Computed values

Cd2SnPbBi4 [I-4] was studied in HSE06, where its formation energy per atom equals 0.06 eV per atom.

orthorhombic Au2GeSSe2 [Cmc21] was studied in HSE06, where its calculated minimum direct band gap equals 1.963 eV.

Within r2SCAN, orthorhombic SrZnO2 [Cmcm] is found to have a formation energy per atom of -2.32 eV per atom.

tetragonal RbKCdO2 [I4mm] was studied in r2SCAN, where its calculated density equals 3.886 g cm⁻³, its average nearest-neighbor distance ⟨dNN⟩ equals 2.282 Å, its lattice parameter a equals 3.999 Å, its lattice parameter c equals 14.37 Å and its average of the 2 shortest interatomic distances from the Cd site equals 1.973 Å.

Al3P2Sb [I-4m2] (+2% biaxial strain in the (001) plane, other dimensions held) was studied in PBEsol+D3, where its calculated band gap equals 1.00 eV.

Within HISS, hexagonal NbPtZn [P-6m2] is found to have a calculated band gap of 0.00 eV.

Within MS2, tetragonal K2InH5 [P4/mmm] is found to have a directionally averaged hole effective mass (harmonic mean) of 0.790 m₀.

Within MACE-MPA-0 (machine-learned potential), rhombohedral LaAuZn2 [R3m] is found to have a lowest q = 0 optical phonon frequency ν_opt (minus sign if imaginary) of 48.06 cm^-1.

tetragonal InB4P4Sb [I-4] was studied in PET-OMat-S (machine-learned potential), where its lowest q = 0 optical phonon frequency ν_opt (minus sign if imaginary) equals 130.1 cm^-1, its directionally averaged lattice thermal conductivity κL at 300 K equals 43.26 W/m·K, its phonon thermal conductivity perpendicular to the c-axis at 300 K equals 42.73 W/m·K, its κL,c(300 K) equals 44.31 W/m·K and its isotropic average of the lattice thermal conductivity tensor at 300 K in the absence of isotopic disorder equals 44.17 W/m·K.

hexagonal ScInTe2 [P63/mmc] was studied in HSE06, where its stiffness matrix element C44 equals 24.07 GPa, its VRH Poisson's ratio equals 0.238, its isotropic aggregate VP equals 3.370 km/s, its vt (polycrystal) equals 1.976 km/s and its ΘD (elastic) equals 207.8 K.

tetragonal HfTiN [P4/nmm] was studied in LAK, where its near-Fermi-level density of states (DOS, window half-width ≈ 0.2 eV) equals 0.508 states/eV per atom.

Within rev-vdW-DF2, BeS [P-3m1] is found to have a calculated band gap of 3.52 eV. When BeS (F-43m) is measured, the band gap is 5.5 eV.

ScZr4Ga [Cmmm] was studied in r2SCAN (remark: without LO-TO splitting), where its top zone-centre optical mode equals 223 cm^-1.

GaAl3N4 [Cm] was studied in DD-RSH-CAM, where its calculated band gap equals 5.59 eV. Experiment gives Al0.75Ga0.25N (alloy, wurtzite, P63mc) a band gap of 5.25 eV (film, 300 K, deep-UV photoluminescence).

monoclinic ZrS3 [P21/m] (uniaxial strain ∥ [100]: -1%) was studied in rVV10, where its calculated band gap equals 1.14 eV. In the lab, unstrained ZrS3 (monoclinic, P21/m) shows an optical gap of 2.17 eV (single crystal, optical transmission).

Within r²SCAN+rVV10, full-Heusler FeCo2Sn is found to have a formation energy per atom of -0.10 eV per atom.

tetragonal Ge5C [I-4m2] was studied in PBEsol, where its V/N equals 18.8 Å³ per atom.

Within r2SCAN, hexagonal Rb2NaP [P63/mmc] ((0001)-plane biaxial strain: +1.5%) (remark: without LO-TO splitting) is found to have a top zone-centre optical mode of 178 cm^-1.

HfTi5In2 [Cmmm] was studied in r2SCAN, where its calculated density equals 7.186 g cm⁻³, its average nearest-neighbor distance ⟨dNN⟩ equals 2.892 Å, its lattice parameter a equals 5.815 Å, its unit-cell parameter b equals 8.850 Å, its lattice parameter c equals 5.814 Å and its mean separation ⟨d⟩ between titanium and its 12 closest neighbors equals 2.982 Å.

cubic Na8SeS3 [Pm-3m] was studied in PBEsol, where its calculated density equals 2.113 g cm⁻³, its average nearest-neighbor distance ⟨dNN⟩ equals 2.832 Å, its lattice parameter a equals 6.559 Å, its mean separation ⟨d⟩ between sulfur and its 8 closest neighbors equals 2.827 Å and its mean separation ⟨d⟩ between selenium and its 8 closest neighbors equals 2.881 Å.

rhombohedral Ru4GeSi3 [R3] (8 GPa) was studied in TASK, where its calculated band gap equals 0.23 eV.

trigonal MgCdZnSe3 [P3m1] was studied in MACE-MPA-0 (machine-learned potential), where its bulk modulus B equals 46 GPa.

Within PET-OMat-S+D3(BJ) (machine-learned potential), Cd3ZnSTe3 [R3m] (+1.5% biaxial strain in the (11-20) plane) is found to have a V/N of 31.0 Å³ per atom.

rhombohedral SrGeCl [R-3m] was studied in r2SCAN, where its formation energy per atom equals -1.64 eV per atom.

Within r²SCAN+D3(BJ)-ATM, LuZrZn6 [P-6m2] is found to have a calculated band gap of 0.00 eV.

Within r2SCAN, hexagonal BaNiO3 [P63mc] ((0001)-plane biaxial strain: +1%) (remark: doubtful; without LO-TO splitting) is found to have a top zone-centre optical mode of 645 cm^-1.

Within r2SCAN, tetragonal W3Cu2 [I4/mmm] (remark: without LO-TO splitting) is found to have a top zone-centre optical mode of 213 cm^-1.

trigonal MgYAu2Hg2 [P-3m1] was studied in WC, where its near-Fermi-level density of states (DOS, window half-width ≈ 0.2 eV) equals 0.462 states/eV per atom.

rhombohedral NbInO2 [R-3m] was studied in HSE06, where its lowest q = 0 optical phonon frequency ν_opt (minus sign if imaginary) equals 46.55 cm^-1.

Within PET-MAD-S 1.6 (machine-learned potential), cubic SiC2P4 [Pn-3m] is found to have a lowest q = 0 optical phonon frequency ν_opt (minus sign if imaginary) of -272.5 cm^-1.

Within PBEsol, Ca4Au [Pm-3m] (remark: without LO-TO splitting) is found to have a top zone-centre optical mode of 220 cm^-1.

Within r2SCAN, tetragonal TaRh2Ni [P4/mmm] is found to have a near-Fermi-level density of states (DOS, window half-width ≈ 0.2 eV) of 0.821 states/eV per atom, an average band velocity magnitude at EF of 2.785 10⁵ m/s, a Drude plasma energy ħω_p averaged over directions of 4.368 eV, a bare in-plane plasma frequency ωp,ab of 4.492 eV, a Drude plasma frequency for light polarized along c of 4.109 eV and a direction-averaged ρλ of 10.09 10⁻¹⁶ Ω m².